Calculated properties

Formula & Symmetry & Case & Theory & Calculated E_gap [eV] & experiment \\
\hline
La4O4TeS & Cmmm & - & HSE06 & 3.29 & - \\
hexagonal La₂O₃ & - & - & HSE06 & 5.28 & band gap 5.5 eV (optical edge) \\
tetragonal MgGeN₂ & No. 122 & at 3 GPa & GLLB-SC & 4.72 & MgGeN2 (Pna21): band gap 4.28 eV (film, optical transmittance) \\
monoclinic NiCuBa₂O₄ & No. 12 & -2% biaxial strain in the (001) plane & HSE06 & 2.91 & - \\
tetragonal AlGa₂MgLa & No. 119 & - & LDA & 0.00 & - \\
Mg2PbS3 & P-3m1 & +1% biaxial strain in the (0001) plane & M05 & 2.62 & - \\
trigonal SnTiS₂Te₂ & No. 156 & - & optPBE-vdW & 0.00 & - \\
tetragonal Lu₂AgAsSe₂ & No. 119 & - & HSE06 & 2.17 & - \\